Computed values

AM05 gives GeO8Si3 (space group R3m, no. 160) a volume per atom of 18.4 Å³/atom.

DFT (PBEsol) gives Ge2NbO6Sc (space group Amm2, no. 38) (-3% biaxial strain in the (001) plane) a volume per atom of 13.0 Å³/atom.

PET-OMat-S (machine-learned potential) gives H2InKO2 (space group Amm2, no. 38) (at 6 GPa) a volume per atom of 13.2 Å³/atom.

AM05 predicts that PbSeSnTe (space group P4/mmm, no. 123) (+3% uniaxial strain along [100]) has a volume per atom of 30.6 Å³/atom.

DFT (PBEsol) gives the cadmium oxide CdO (space group F-43m, no. 216) (+1.5% biaxial strain in the (001) plane) a volume per atom of 16.4 Å³/atom. Measurements on unstrained CdO (Fm-3m) find a volume of 12.95 Å³/atom (diffraction).

DFT-LDA predicts that As2Br2PtTa (space group Pm, no. 6) has a volume per atom of 21.5 Å³/atom.

DFT (PBE) gives BIn4P5 (space group Cm, no. 8) (+1% biaxial strain in the (001) plane) a volume per atom of 23.2 Å³/atom.

DFT-LDA predicts that AsIn2P (space group Cm, no. 8) has a volume per atom of 26.2 Å³/atom.

DFT (PBE) predicts that SiSn (space group P-6m2, no. 187) has a volume per atom of 27.9 Å³/atom.

GFN1-xTB (tight binding) predicts that the tungsten molybdenum sulfide WMo3S8 (space group Imm2, no. 44) (-3% uniaxial strain along [001]) (remark: doubtful: it relaxed to a cell whose proportions differ from the given one's by over 8%) has a volume per atom of 17.2 Å³/atom.

rev-vdW-DF2 gives the Ti-W-Al compound TiWAl (space group P-6m2, no. 187) a volume per atom of 15.8 Å³/atom.

AM05 gives the La-Pt compound LaPt5 (space group P6/mmm, no. 191) a volume per atom of 18.2 Å³/atom. Experimentally, it has a volume of 18.42 Å³/atom (diffraction).